Computed values

PBEsol gives V2Ti2O7 in P-1 a shear modulus (Hill average) of 50.52 GPa, a Young's modulus (Hill average) of 133.9 GPa, a largest spin moment on one atom of 1.362 μB, a Poisson's ratio (Hill average) of 0.325, a longitudinal speed of sound in a polycrystal of 6.997 km/s and a transverse speed of sound in a polycrystal of 3.559 km/s. PET-OMat-S (machine-learned potential) predicts that Ga2AlPAs2 in Imm2 has a shear modulus (Hill average) of 41.28 GPa, a Young's modulus (Hill average) of 102.7 GPa, a Poisson's ratio (Hill average) of 0.244, a Vickers hardness (empirical estimate) of 6.234 GPa, a longitudinal speed of sound in a polycrystal of 5.365 km/s and a transverse speed of sound in a polycrystal of 3.123 km/s. PET-OMat-S (machine-learned potential) gives rhombohedral Sb in R-3m a shear modulus (Hill average) of 19.62 GPa, a Young's modulus (Hill average) of 50.35 GPa, an elastic constant C11 of 79.63 GPa, an elastic constant C12 of 29.89 GPa, an elastic constant C13 of 26.83 GPa and an elastic constant C33 of 41.48 GPa. When it is measured, the shear modulus is 20 GPa (trigonal), the Young's modulus is 77.9 GPa (as-cast), the C11 is 99.4 GPa (295 K, quoted from Pace et al.), the C12 is 34.5 GPa (single crystal, 295 K), the C13 is 27.6 GPa (α-As type) and the C33 is 42.7 GPa (trigonal, single crystal, 298 K, adiabatic). MACE-MPA-0 (machine-learned potential) gives HfGeO4 in I4_1/amd a shear modulus (Hill average) of 76.84 GPa, a Young's modulus (Hill average) of 204.2 GPa, an elastic constant C11 of 337.7 GPa, an elastic constant C12 of 81.31 GPa, an elastic constant C13 of 137.8 GPa and an elastic constant C33 of 429.7 GPa. MACE-MPA-0+D3(BJ) (machine-learned potential) gives AuInTe2 in I-42m a shear modulus (Hill average) of 11.10 GPa, a Young's modulus (Hill average) of 29.59 GPa, an elastic constant C11 of 40.56 GPa, an elastic constant C12 of 31.05 GPa, an elastic constant C13 of 19.85 GPa and an elastic constant C33 of 43.43 GPa. PET-OMat-S (machine-learned potential) gives Sc4BiTeSe2 in I-4m2 a shear modulus (Hill average) of 30.80 GPa, a Young's modulus (Hill average) of 80.22 GPa, a highest zone-centre vibration of the computed cell of 236.2 cm⁻¹, an energy of mixing from Sc4BiTe3 and Sc4BiSe3 in the I4/mmm structure of 7.603 meV/atom, a Poisson's ratio (Hill average) of 0.302 and a longitudinal speed of sound in a polycrystal of 4.290 km/s. MACE-MPA-0 (machine-learned potential) gives Sr2CaP4 in Fdd2 a shear modulus (Hill average) of 23.24 GPa, a Young's modulus (Hill average) of 60.34 GPa, a Poisson's ratio (Hill average) of 0.298, a longitudinal speed of sound in a polycrystal of 5.019 km/s, a transverse speed of sound in a polycrystal of 2.690 km/s and an elastic Debye temperature of 305.6 K. MACE-MPA-0 (machine-learned potential) gives Hf4Ir4Co2Ni2Al3Ga in Fmm2 a shear modulus (Hill average) of 35.96 GPa, a Young's modulus (Hill average) of 101.7 GPa, a highest zone-centre vibration of the computed cell of 294.6 cm⁻¹, a Poisson's ratio (Hill average) of 0.414, a longitudinal speed of sound in a polycrystal of 4.357 km/s and a transverse speed of sound in a polycrystal of 1.669 km/s.